According to SevenNet-0 (machine-learned potential), SrRuO3 [Imma] has a V/N of 12.6 A^3/atom. In the lab, SrRuO3 (Pnma) shows a volume of 12.08 Å³/atom (diffraction).
According to PBEsol, AlIn3O6 [R3] has a V/N of 11.6 A^3/atom.
At the rSCAN level, orthorhombic Mg<sub>5</sub>Zn<sub>2</sub>S<sub>7</sub> [Immm, No. 71] shows a m<sub>e</sub>* of 0.48 mₑ.
At the PBE level, monoclinic Ta<sub>2</sub>NbCN<sub>2</sub> [Cm, No. 8] shows an enthalpy of formation of -0.89 eV per atom.